[Vashishta (force field)] silicon(IV) oxide in C2/c, no. 15, -0.75% isotropic strain within the (001) plane: volume = 14.1 Å³ per atom; vs experimental value: unstrained SiO2 (C2/c): volume 17.22 Å³/atom (diffraction)
[MACE-MPA-0 (machine-learned potential)] SnTi2PbO6 in P4/mmm, no. 123, at p = 1.5 GPa: volume = 12.3 Å³ per atom
[r2SCAN+rVV10] SrPbTi2O6 in Fm-3m: volume = 12.0 Å³ per atom
[GGA-PBE] NbOS in Cmmm: volume = 15.6 Å³ per atom
[GGA-PBEsol] In2Ga2P3As in R3m: volume = 23.4 Å³ per atom
[GGA-PBE] Bi2Mg2Ca in P-3m1, no. 164: volume = 30.7 Å³ per atom; vs experimental value: volume 29.57 Å³/atom (173 K, diffraction)
[GGA-PBE] Cd3SSeTe in P3m1, no. 156 (remark: doubtful): volume = 30.6 Å³ per atom
[PBE+D3(BJ)] indium monobismuthide in P4/nmm, no. 129, [001] axis strained uniaxially by +2.4%: volume = 30.0 Å³ per atom; vs experimental value: unstrained InBi (P4/nmm): volume 29.88 Å³/atom (diffraction)
[PET-OMat-S (machine-learned potential)] Na2Sb2TeSe3 in Pm, no. 6, -2% isotropic strain within the (001) plane: volume = 27.4 Å³ per atom
[GGA-PBE] Sn3Ge3Si2 in P3m1, at 1.5 GPa: volume = 26.5 Å³ per atom
[PBE+D4] h-gallium monotelluride: volume = 29.6 Å³ per atom; vs experimental value: GaTe (C2/m): volume 29.94 Å³/atom (diffraction)
[PBE+D3(BJ)] t-elemental selenium: volume = 24.4 Å³ per atom; vs experimental value: volume 27.10 Å³/atom (diffraction)
[r²SCAN] ordered Ge0.625Si0.375 in Pmm2, no. 25, [100] axis strained uniaxially by +0.75%: volume = 21.8 Å³ per atom
[vdW-DF-cx] lead metagermanate in Pm-3m, no. 221, [001] axis strained uniaxially by -1%: volume = 11.7 Å³ per atom; vs experimental value: unstrained PbGeO3 (R-3): volume 17.08 Å³/atom (293 K, diffraction)
[rev-vdW-DF2] AlSb2PTe5 in P3m1: volume = 28.8 Å³ per atom
[GGA-PBE] vacancy-ordered double perovskite rubidium hexabromostannate(IV), +0.5% isotropic strain within the (110) plane: volume = 37.2 Å³ per atom
[MACE-MPA-0 (machine-learned potential)] hexagonal cadmium(II) selenide, [0001] axis strained uniaxially by +1.5%: volume = 30.5 Å³ per atom; vs experimental value: unstrained CdSe (P63mc): volume 28.05 Å³/atom (diffraction)
[PBE+D3(BJ)] Sn2GeSe6 in C2/m, +1.2% biaxial strain in the (001) plane: volume = 25.0 Å³ per atom
[rev-vdW-DF2] ordered W0.5Mo0.5Te2 in Pm, no. 6: volume = 26.8 Å³ per atom
[r²SCAN] TiAl in P4/nmm, +2% uniaxial strain along [110]: volume = 16.4 Å³ per atom
[PET-OMat-S (machine-learned potential)] Sr2LuIn in Fm-3m: volume = 35.7 Å³ per atom
[GGA-PBE] InPtBa in P-6m2, no. 187: volume = 30.4 Å³ per atom
[GGA-PBE] TiNb2MoCo8 in P-4m2, +2% biaxial strain in the (100) plane: volume = 12.7 Å³ per atom
[rev-vdW-DF2] Cd2OS in P3m1, no. 156, +2.4% isotropic strain within the (0001) plane: volume = 21.6 Å³ per atom
[rSCAN] trigermanium tetranitride in I-43d, no. 220, at p = 15 GPa: volume = 10.5 Å³ per atom
[PET-OMat-S (machine-learned potential)] CrMoO6 in Pmm2: volume = 15.2 Å³ per atom
[PBE+U] Cr3Na2SbO8 in R-3m, no. 166: volume = 12.2 Å³ per atom
[LDA] cadmium monosulfide in P63mc, no. 186: volume = 23.7 Å³ per atom; vs experimental value: CdS (F-43m): volume 24.81 Å³/atom (diffraction)
[SevenNet-0+D3(BJ) (machine-learned potential)] Na2BaMgP2O8 in P-3m1: volume = 12.3 Å³ per atom; vs experimental value: Na2BaMgP2O8 (P-3): volume 12.17 Å³/atom (diffraction)
[GGA-PBE] diamond (carbon), -1% isotropic strain within the (111) plane: volume = 5.6 Å³ per atom; vs experimental value: unstrained C (Fd-3m): volume 5.67 Å³/atom (323 K, diffraction)
[LDA] AlCdPtSc in F-43m, no. 216: volume = 16.7 Å³ per atom
[GGA-PBEsol] TaNb2HfC4 in R3m, no. 160: volume = 11.3 Å³ per atom